Simulation summary

| crystal | space group | case | method | remark | result | measured |
|---|---|---|---|---|---|---|
| Tb2MnS4 | Cmc21 | - | PBE | - | ΔHf -1.9 eV per atom | - |
| spinel MgAl2S4 | - | -0.5% (001) biaxial strain | PBEsol | - | total energy per atom referenced to zero strain 0.287 meV/atom; mean biaxial stress (tension positive) -0.429 GPa | - |
| Fe2Co4PbSi | R-3m, rhombohedral | -1% (0001) biaxial strain | PBEsol | - | DOS near EF (about ±0.2 eV) 0.623 states/eV per atom; spin polarization near the Fermi level -21.94 %; largest atomic spin magnetic moment 2.703 Bohr magnetons | - |
| wurtzite CdTe | - | relaxed from Cmc2_1 | PET-OMat-S (machine-learned potential) | - | Hill-averaged shear modulus GH 12.69 GPa; aggregate Young's modulus Y (VRH) 33.65 GPa; elastic stiffness coefficient c11 50.39 GPa; elastic stiffness coefficient c12 26.45 GPa; elastic stiffness coefficient c13 19.64 GPa; elastic stiffness coefficient c33 57.97 GPa | CdTe (F-43m): shear modulus 14.2 GPa; CdTe (zincblende, F-43m): Young's modulus 37 GPa |
| W2SeTe3 | P-6m2, hexagonal | P3m1 ordering, 0% unlike pairs | rev-vdW-DF2 | - | ΔHf -0.2 eV per atom | - |
| GaAlP2 | P-4m2, tetragonal | - | PBEsol | - | average volume per atom 20 Å³ per atom | - |
| B2 NiAl | - | - | AM05 | - | average volume per atom 12 Å³ per atom | volume 11.96 Å³/atom (diffraction) |
| LaPtSb | F-43m, cubic | - | PET-OMat-S (machine-learned potential) | - | longitudinal sound velocity vl (polycrystalline) 3.687 km s⁻¹; vt (polycrystal) 1.813 km s⁻¹; Debye characteristic temperature from elastic data 202.2 K | - |
| KCo2Hg9 | P6/mmm | -2% uniaxial strain along [1-100] | PBE | - | lattice parameter along the a axis 8.983 Å; lattice constant c 4.246 Å; ρ_calc 10.81 g/cm3; nearest-neighbor distance averaged over all atoms 2.867 Å; smallest first-neighbour distance of cobalt 2.610 Å; d_max from Co to its first coordination shell 2.945 Å | - |
| SrCaRu2O6 | I-42m, tetragonal | - | PBEsol | - | magnetic moment 0.3 μ_B/atom | - |
| Sc2BN3 | P-3m1 | - | PBEsol | - | wavenumber of the lowest-lying optical phonon at the Brillouin zone centre (negative if imaginary) -505.7 cm⁻¹ | - |
| RbSn2AsBr2 | P-6m2, hexagonal | with the lattice vectors of RbPb2AsBr2 | PET-OMat-S (machine-learned potential) | - | B0 21 GPa | - |
| beta-Mg2Si | - | - | PBE0@PBE | - | calculated direct band gap 3.202 eV | smallest direct gap 2.1 eV (fluorite, Γ15 to Γ1 transition, from optical spectra) |
| BaTaO3 | Pm-3m, cubic | - | PW91 | doubtful | DOS near EF (about ±0.2 eV) 0.245 states/eV per atom | - |
| Al | Fm-3m | - | LDA | - | DOS near EF (about ±0.2 eV) 0.379 states/eV per atom; mean carrier speed at the Fermi energy 15.00 10⁵ m/s; Hill-averaged shear modulus GH 34.89 GPa; aggregate Young's modulus Y (VRH) 91.99 GPa; elastic stiffness coefficient c11 124.5 GPa; elastic stiffness coefficient c12 64.32 GPa | shear modulus 25 GPa (approximate), Young's modulus 70 GPa (fcc), C11 108.2 GPa (fcc, single crystal, 298 K), C12 61 GPa (fcc, single crystal, 298 K) |
| NiO | P4/nmm, tetragonal | - | PBEsol | - | DOS near EF (about ±0.2 eV) 0.834 states/eV per atom | - |
| LuNbO4 | P-4m2, tetragonal | - | B3LYP | - | calculated direct band gap 3.618 eV | - |
| SnGeSi2O8 | Immm | - | rigid-ion Morse (force field) | - | wavenumber of the lowest-lying optical phonon at the Brillouin zone centre (negative if imaginary) -121.1 cm⁻¹ | - |
| hexagonal graphite (C) | - | - | rVV10 | - | average volume per atom 9 Å³ per atom | volume 8.82 Å³/atom (diffraction) |
| CuMgSe2 | R3m, rhombohedral | ε_[0001] = +2%, uniaxial | PBE+D3(BJ) | - | DOS near EF (about ±0.2 eV) 0.579 states/eV per atom; mean carrier speed at the Fermi energy 3.504 10⁵ m/s | - |
| Ge2SiN4 | P2_1/m, monoclinic | +1.5% (001) biaxial strain | SevenNet-0 (machine-learned potential) | - | total energy per atom referenced to zero strain 5.426 meV/atom; mean biaxial stress (tension positive) 4.771 GPa | - |
| CdI2-type PtSe2 | - | P = 0.5 GPa | PBE+D3(BJ) | - | DOS near EF (about ±0.2 eV) 0.251 states/eV per atom | - |
| Y2Sc3N5 | R-3m, rhombohedral | -4.5% (0001) biaxial strain | PBE | - | lattice parameter along the a axis 3.160 Å; lattice constant c 41.33 Å; ρ_calc 5.333 g/cm3; nearest-neighbor distance averaged over all atoms 2.277 Å; smallest first-neighbour distance of nitrogen 2.245 Å; d_max from N to its first coordination shell 2.350 Å | - |
| TeMoO6 | P4mm, tetragonal | - | HSE06@PBE | - | calculated direct band gap 3.049 eV | - |
| Hf2ZrTiS8 | P2/m, monoclinic | ε_[010] = +4.5%, uniaxial | HSE06 | - | calculated direct band gap 1.241 eV | - |
| TaW3 | Cmmm | - | LAK | - | average volume per atom 17 Å³ per atom | - |
| TiSiO4 | F-43m, cubic | - | HSEsol | - | calculated band gap 5.8 eV | - |
| ε-Ti2N | - | -2.4% (001) biaxial strain | PBE | - | DOS near EF (about ±0.2 eV) 0.503 states/eV per atom; total energy per atom referenced to zero strain 21.95 meV/atom; mean biaxial stress (tension positive) -11.57 GPa | - |
| InTe | - | sheet | LDA | - | ionization potential 5.5 eV | - |
| ScInO3 | R3c | at 9 GPa | HSE06 | - | calculated band gap 4.7 eV | - |
| HfTi3O8 | Pm | -1% biaxial strain in the (001) plane | GFN1-xTB (tight binding) | doubtful: it relaxed to a cell whose proportions differ from the given one's by over 8% | hole effective mass (harmonic mean over directions) 1.591 m0; total energy per atom referenced to zero strain 0.522 meV/atom; mean biaxial stress (tension positive) -0.485 GPa | - |
| Ag2PbAsI | P3m1, trigonal | +1.5% (0001) biaxial strain | PBE | - | calculated direct band gap 0.542 eV | - |